First-principles data

PET-OMat-S+D3(BJ) (machine-learned potential) run on Zn4SSeTe2 (space group P-42m) (remark: without LO-TO splitting) finished: highest-frequency Γ mode without LO–TO splitting = 265 1/cm
GLLB-SC run on Mg₅Ge₃O₈ (space group Cm, No. 8), at 1 GPa finished: harmonic average of the effective mass of holes over crystal directions = 3.549 mₑ
revPBE run on wurtzite indium arsenide (space group P6₃mc, No. 186) finished: bulk modulus B0 = 46 GPa; vs experimental value: InAs (phase not stated): bulk modulus = 57.9 GPa (293 K, from single-crystal elastic constants)
PBE+U run on Sr₄MnWO₈ (space group Cmmm, No. 65) finished: mean atomic volume = 15.1 Å³/atom
DFT (PBE) run on filled skutterudite CaFe₄Sb₁₂ finished: calculated density = 7.366 g cm⁻³, mean nearest-neighbour (NN) spacing = 2.608 angstrom, unit-cell edge length a = 9.196 angstrom, avg. NN distance at the Ca site (12 neighbors) = 3.414 angstrom; vs experimental value: a = 9.171 Å (skutterudite)
DFT (LDA) run on In4GaP5 (space group Cm), +3% biaxial strain in the (010) plane, other dimensions held (remark: doubtful: the gap is so narrow that the bands may be inverted) finished: harmonic average of the effective mass of holes over crystal directions = 0.068 mₑ
DFT (PBEsol) run on K₃NaS₂O₈ (space group P-3m1, No. 164), at 5 GPa (remark: without LO-TO splitting) finished: highest-frequency Γ mode without LO–TO splitting = 1188 1/cm
DFT (PBE) run on tetragonal PbTiO3 (space group P4mm), at 8 GPa finished: harmonic average of the effective mass of holes over crystal directions = 0.453 mₑ
DFT (PBEsol) run on CuFeSe2 (space group P-42m), +1.5% biaxial strain in the (001) plane finished: mean density of states in a window of roughly ±0.4 eV centred on EF = 0.401 states/eV per atom, largest on-site spin moment = 2.841 μ_B, E_strained − E_unstrained = 1.941 meV per atom, average in-plane normal stress (+ tensile, − compressive) = 1.094 GPa
HSE06@PBE run on α-cesium chloride (space group Pm-3m, No. 221), +1.5% biaxial strain in the (110) plane, other dimensions held finished: calculated minimum direct band gap = 6.143 eV; vs experimental value: unstrained CsCl (Pm-3m): band gap = 8.1 eV
MACE-MPA-0+D3(BJ) (machine-learned potential) run on BiSb3Te6 (space group R3m), +4.5% biaxial strain in the (010) plane finished: E_strained − E_unstrained = 23.54 meV per atom, average in-plane normal stress (+ tensile, − compressive) = 2.281 GPa
DFT (PBE) run on Pb₂SnTiO₆ (space group I4/m, No. 87), -1% biaxial strain in the (100) plane finished: mean atomic volume = 13.1 Å³/atom
PBE+U run on Na₅VO₅ (space group C2/c, No. 15) finished: unit-cell edge length a = 6.235 angstrom, length of lattice vector b = 10.10 angstrom, lattice parameter c = 9.967 angstrom, lattice angle β of the conventional cell = 107.3 °
LAK run on ordered GeS₀.₅Se₀.₅, isolated sheet finished: electron affinity = 3.29 eV
DFT (PBEsol) run on ordered WS₀.₅Se₁.₅, isolated sheet finished: work function φ = 5.08 eV
DFT (r2SCAN) run on La₄TlNiO₈ (space group Cmmm, No. 65) finished: magnetization M = 0.09 μB/atom
DFT (LDA) run on ordered W₀.₅Mo₀.₅Te₂ (space group P-6m2, No. 187) (remark: doubtful: it includes the strain energy of another functional's geometry) finished: heat of formation = -0.14 eV atom⁻¹
hybrid DFT (HSE06) run on VS2, sheet finished: largest on-site spin moment = 1.134 μ_B
DFT (LDA) run on ScAl₂B₅P₈ (space group Cm, No. 8) finished: effective mass of electrons = 0.36 mₑ
DFT (PBE) run on TiSiC₂ (space group P-4m2, No. 115) finished: mean atomic volume = 11.9 Å³/atom
DFT (PBEsol) run on PbFe₂HfO₆ (space group R32, No. 155) finished: mean density of states in a window of roughly ±0.2 eV centred on EF = 0.452 states/eV per atom, spin polarization near EF = -78.30 %, largest on-site spin moment = 2.611 μ_B
DFT (PBEsol) run on YInN₂ (space group R-3m, No. 166), at 4.5 GPa finished: calculated minimum direct band gap = 2.110 eV
PBE+D3(BJ) run on LaLuAl₂O₆ (space group P4/nbm, No. 125) finished: effective mass of electrons = 0.66 mₑ
DFT (PBE) run on copper peroxide (CuO₂) (space group Fd-3m, No. 227), -2% biaxial strain in the (001) plane finished: mean density of states in a window of roughly ±0.4 eV centred on EF = 0.685 states/eV per atom, spin polarization near EF = 47.25 %, largest on-site spin moment = 0.304 μ_B, E_strained − E_unstrained = -2.089 meV per atom, average in-plane normal stress (+ tensile, − compressive) = 0.150 GPa
DFT (PBE) run on WAsI (space group P-6m2, No. 187), at 3 GPa finished: mean density of states in a window of roughly ±0.2 eV centred on EF = 0.691 states/eV per atom
LAK run on rock-salt aluminum nitride, at 10 GPa finished: Voigt–Reuss–Hill shear modulus = 277.0 GPa, Hill-averaged Young's modulus = 645.0 GPa, relative enthalpy (H − H_wurtzite) = 83.46 meV per atom; vs experimental value: AlN (P63mc) at ambient pressure: shear modulus = 130 GPa (polycrystal, ultrasonic), Young's modulus = 340 GPa
DFT (PBE) run on La₂YLuO₆ (space group P3m1, No. 156), -1% biaxial strain in the (0001) plane finished: E_strained − E_unstrained = 2.204 meV per atom, average in-plane normal stress (+ tensile, − compressive) = -2.377 GPa
Stillinger-Weber (force field) run on molybdenum diselenide (MoSe₂), isolated sheet, on the lattice of MoS2 finished: lowest Γ-point phonon frequency excluding acoustic modes (imaginary reported as negative) = 167.7 1/cm
HSEsol run on NbMoO₅ (space group Amm2, No. 38), at 8 GPa finished: calculated VBM–CBM gap = 0.00 eV
GFN1-xTB (tight binding) run on InGa₅NAs₅ (space group P3m1, No. 156) (remark: without LO-TO splitting) finished: highest-frequency Γ mode without LO–TO splitting = 462 1/cm
PBE+D3(BJ) run on ScB₇N₈ (space group P-6m2, No. 187) finished: calculated density = 2.443 g cm⁻³, mean nearest-neighbour (NN) spacing = 1.552 angstrom, unit-cell edge length a = 2.689 angstrom, lattice parameter c = 25.27 angstrom, avg. NN distance at the Sc site (3 neighbors) = 1.552 angstrom
DFT (PBE) run on MgHfSi (space group P6₃/mmc, No. 194) finished: mean density of states in a window of roughly ±0.2 eV centred on EF = 0.669 states/eV per atom